Compound, Symmetry, Case, Functional, Remark, ω_max(Γ) [cm-1], lab value
HfNbTe6Zr, "P3m1, #156", +1.6% biaxial strain parallel to (0001), rVV10, without LO-TO splitting, 215, -
chalcopyrite As2GeZn, -, at 2 GPa, PBEsol, without LO-TO splitting, 277, As2GeZn (I-42d) at ambient pressure: highest zone-centre phonon 276 cm⁻¹ (room-temperature micro-Raman)
Sc2PbSnO6, R3, "+3% biaxial strain in the (0001) plane, other dimensions held", r²SCAN, without LO-TO splitting, 609, -
Al2AuPt2Ru, "P-4m2, #115", -, HSE06, without LO-TO splitting, 360, -